{"formula": "zinc selenate", "sg": "No. 13", "xc": "CHGNet 0.3.0 (machine-learned potential)", "volume [A^3/atom]": 10.6}
{"formula": "S8SiTi3", "sg": "No. 166", "xc": "LDA", "volume [A^3/atom]": 17.8}
{"formula": "AlGa2InO6", "sg": "No. 8", "case": "ε_[001] = +1%, uniaxial", "xc": "PBE", "volume [A^3/atom]": 11.5}
{"formula": "Fe2Pd", "sg": "No. 71", "xc": "PBEsol", "volume [A^3/atom]": 12.7}
{"formula": "Cl6CsTiTl", "sg": "No. 156", "xc": "PBE", "volume [A^3/atom]": 32.5}
{"formula": "MgO7Zn6", "sg": "No. 44", "xc": "PBE", "volume [A^3/atom]": 12.4}
{"formula": "MoSe4W", "sg": "No. 187", "case": "+2.4% equibiaxial strain in (0001)", "xc": "rev-vdW-DF2", "volume [A^3/atom]": 21.7}
{"formula": "TiNiTe4", "sg": "P2/m", "xc": "PBE", "volume [A^3/atom]": 26.8}
{"formula": "C5Ge2Si3", "sg": "No. 156", "case": "+1.5% equibiaxial strain in (0001)", "xc": "PET-OMat-S (machine-learned potential)", "volume [A^3/atom]": 11.5}
{"formula": "SrCaPb2O6", "sg": "I-42m", "xc": "MACE-MPA-0 (machine-learned potential)", "volume [A^3/atom]": 14.9}
{"formula": "AlB5N6", "sg": "No. 157", "xc": "PBE", "volume [A^3/atom]": 6.6}
{"formula": "nitinol", "sg": "No. 129", "experiment": "TiNi (P21/m): volume 13.69 Å³/atom (diffraction)", "xc": "revPBE", "volume [A^3/atom]": 13.9}